DFT results

Q: What does DFT (r2SCAN) give for SrO2 (I4/mmm)?
A: The atomic volume is 14 Å^3/atom.
Measurements on it find a volume of 13.76 Å³/atom (diffraction).

Task: estimate the DFT-PBE result for ZrHf2C3 (C2/m).
Answer: atomic volume 13 Å^3/atom

Q: What does DFT-PBEsol give for Ru2AsS (Pmm2) (at 10 GPa)?
A: The atomic volume is 14 Å^3/atom.

Task: estimate the DFT (r2SCAN) result for CaH2GeO4 (I-42d) (at 6 GPa).
Answer: atomic volume 10 Å^3/atom